Simulation summary

Q: What does r²SCAN give for 2H-SiC (P63mc) (+1.5% biaxial strain in the (0001) plane)?
A: The atomic volume is 10.7 Å³/atom.
When unstrained SiC (P63mc) is measured, the volume is 10.34 Å³/atom (diffraction).

Task: estimate the HSE result for a two-dimensional (2D) nanosheet of ScBCO (remark: doubtful).
Answer: EA 3.72 eV